Computed values

In experiments on unstrained HgSe (F-43m), the band gap is 0.0 eV (zero-gap material). When cubic mercury(II) selenide [#216] (in the HgS lattice) is calculated with B3PW91, the calculated band gap Eg is 0.45 eV.
We ran PET-OMat-S (machine-learned potential) on W6C5 [C2/m] and found that its GH is 173.0 GPa, its polycrystalline Young's modulus (Hill) is 445.2 GPa, its Hill-averaged Poisson ratio is 0.287, its longitudinal wave speed cL in a polycrystal is 6.036 km s⁻¹, its speed of sound (shear waves, polycrystal) is 3.298 km s⁻¹ and its θD from the mean sound velocity is 491.8 K.
We ran r2SCAN on orthorhombic W2IrPt [#25] and found that its maximum first-shell bond length around platinum is 2.819 Å.
Experimentally, HfN (Fm-3m) at ambient pressure has a volume of 11.53 Å³/atom (diffraction). We ran PBE on rock-salt HfN [Fm-3m] (at 10 GPa) and found that its atomic volume is 11.3 Å³/atom.
Experimentally, Sr2YRuO6 (ordered perovskite) has an ordered moment of 1.85 μB (for Ru, bulk, Type I antiferromagnetic). When Sr2YRuO6 [R-3] is calculated with HSE06@PBE, the maximum local spin moment is 2.003 Bohr magnetons.
We ran r2SCAN on monoclinic Sr2ZrCAs4 [#12] (remark: doubtful: it includes the strain energy of another functional's geometry) and found that its formation energy is -0.19 eV/atom.
When orthorhombic Pd5In3 [#55] (-1% isotropic strain within the (010) plane) is calculated with PBE, the maximum first-shell bond length around palladium is 3.448 Å and the out-of-plane strain ε⊥ for the (010) orientation is 1.009 %.
When ErNiSb (F-43m) is measured, the volume is 20.55 Å³/atom (diffraction). We ran PET-OMat-S (machine-learned potential) on ErNiSb [F-43m] and found that its atomic volume is 20.9 Å³/atom.
We ran PET-MAD-S 1.6 (machine-learned potential) on monoclinic InGaAs2 [#8] and found that its atomic volume is 25.5 Å³/atom.
We ran PBE on tetragonal Tl2CdGeTe4 [#121] (uniaxially strained by -2% along [001]) and found that its strain energy is 1.802 meV per atom and its uniaxial normal stress (compression negative) is -0.846 GPa.
When trigonal Hf3S4Se2 [#164] (ordered P-3m1 structure with 33% unlike-atom pairs) is calculated with GLLB-SC, the calculated smallest direct gap is 2.199 eV.
We ran PBEsol on hexagonal CuIn3 [#194] and found that its lattice parameter along the a axis is 6.804 Å, its length of lattice vector c is 4.363 Å, its crystallographic density Dx is 7.748 g cm⁻³ and its average nearest-neighbor distance is 2.831 Å.
When rhombohedral Ti3Nb2CN4 [#160] (uniaxially strained by +1% along [0001]) is calculated with PBE, the calculated band gap Eg is 0.00 eV.
We ran r2SCAN on tetragonal PbTiN2 [#129] and found that its lattice parameter along the a axis is 3.889 Å, its length of lattice vector c is 7.627 Å, its crystallographic density Dx is 8.150 g cm⁻³ and its average nearest-neighbor distance is 2.055 Å.
When monoclinic In3AlN4 [#7] (+1% isotropic strain within the (001) plane) is calculated with PBEsol, the atomic volume is 14.2 Å³/atom.
We ran PBE on orthorhombic RuFe [#65] and found that its net magnetic moment μ is 1.46 μB per atom.
We ran r²SCAN+rVV10 on AsSbSeTe2 [Cm] and found that its calculated band gap Eg is 0.24 eV.
We ran PBE on monoclinic Pd3NiGe4 [#6] (7.5 GPa) and found that its DOS within ~0.2 eV of EF is 0.287 states/eV per atom.
When trigonal TaTi2CN2 [#156] is calculated with MACE-MPA-0 (machine-learned potential), the bulk modulus K is 277 GPa.
When orthorhombic PtNiS2 [#47] is calculated with PBE, the atomic volume is 17.6 Å³/atom.
We ran GFN1-xTB (tight binding) on monoclinic GeSi5N8 [#6] (+1% isotropic strain within the (001) plane) and found that its atomic volume is 11.7 Å³/atom.
We ran PET-OMat-S (machine-learned potential) on trigonal Ti2Mo5CrN8 [#156] and found that its atomic volume is 9.8 Å³/atom.
When rhombohedral Ag2Ge2O3 [#166] is calculated with PBE, the calculated band gap Eg is 0.71 eV.
We ran PBEsol on orthorhombic hafnium titanate [#18] (remark: without LO-TO splitting) and found that its highest-frequency Γ mode without LO–TO splitting is 792 cm⁻¹.